Simulation summary

Compound, Symmetry, System, measured, Functional, Remark, Result
KCdCO₃Cl, P6̄m2, -, -, SevenNet-l3i5+D3(BJ) (machine-learned potential), -, elastic constant C44 13.10 GPa; Poisson's ratio (Hill average) 0.339; longitudinal speed of sound in a polycrystal 4.496 km/s; transverse speed of sound in a polycrystal 2.220 km/s; elastic Debye temperature 290.8 K
CoNiV₂Sb₄, P3̄m1, ε_biax = +1.5% in the (0001) plane, -, DFT-r2SCAN, -, strain normal to the (0001) plane -1.468 %
NaBe₂Zn₂P₃, R3m, "ordered, space group R3m, 50% unlike pairs", -, DFT (LDA), doubtful: it includes the strain energy of another functional's geometry, energy relative to the R-3m order with 67% unlike pairs -14.95 meV/atom
K₃Tl₂Br₅, I4/mmm, -, -, DFT-PBEsol, -, volume 35.2 Å³ per atom
AuCl₃, P2₁/c, -, volume = 26.81 Å³/atom (diffraction), r2SCAN+D3(BJ), -, volume 25.9 Å³ per atom
CuGa₂PS₂, I4̄m2, "+4.5% [001] uniaxial strain, lateral dimensions fixed", -, DFT-r2SCAN, -, mean electron mass 0.15 electron masses
HfWSnS₆, Cm, -, -, HSE06+D3(BJ), doubtful: it includes the strain energy of another functional's geometry, energy of formation -0.91 eV per atom
Cd₄SeSPo₂, Ama2, -, -, PET-MAD-S 1.6 (machine-learned potential), -, bulk modulus 43 GPa